orthorhombic TcRhAlSi (space group No. 51) by r2SCAN -> ρ<sub>calc</sub> 8.18 g/cm³, energy relative to the most stable decomposition products 85 meV atom⁻¹, E<sub>coh</sub> per atom 5.75 eV/atom, DOS at the Fermi level 0.48 per eV per atom
B1 ThAs by r2SCAN+rVV10 -> magnetic moment 0.0 μB per atom
rhombohedral KNa<sub>2</sub>AlH<sub>6</sub> (space group No. 146) by r2SCAN -> magnetic moment 0.0 μB per atom
HfO2: the (−111) surface of monoclinic HfO2 with 1 N and 3 H added, and 2 O removed, structure 683c87 by our DFT code (PBEsol) -> energy referenced to the starting point -1.85 eV
hexagonal LiPt<sub>3</sub>P (space group No. 189) by r2SCAN -> computed band gap 0.0 eV
three-coordinated fluorine with a neighboring yttrium atom in a 2 nm HfO<sub>2</sub> dielectric (1.4 nm SiO<sub>2</sub> underlayer, +0.2 V dipole) by PBEsol -> equivalent oxide thickness 1.85 nm
Sr impurity in 1000-nm-thick Ga<sub>19</sub>In<sub>17</sub>N<sub>36</sub> with a doping concentration of 7 × 10¹⁶ cm⁻³ by VASP (HSE06 on PBE+U geometries) -> E<sub>t</sub> − E<sub>v</sub> 0.7932 eV, common logarithm of the Shockley–Read–Hall recombination lifetime -9.40 s, open-circuit photovoltage 1.16 V, dark current density (log10) -13.8 A/cm²
rhombohedral Sr<sub>2</sub>BiI (space group No. 166) by HSE06 -> computed minimum vertical gap between the valence and conduction bands 1.58 eV
tetragonal Ni<sub>5</sub>Al<sub>4</sub>Si<sub>6</sub> (space group No. 82), no spin by r2SCAN -> computed band gap 0.0 eV
Pt/Co3/Rh1/Ag1 at −2% strain by PBEsol -> elastic strain energy stored in the magnetic film and capping layer 2.13 J/m2
CdI2-type FeBr<sub>2</sub> by r2SCAN+rVV10 -> mean atomic volume 25 Å^3/atom [experiment: volume 25.63 Å³/atom (293 K, diffraction)]
InAs with −2% applied strain by golden rule on k·p from HSE with spin-orbit coupling, exact exchange interpolated by composition -> bimolecular recombination coefficient B 0.809 10⁻¹⁰ cm³/s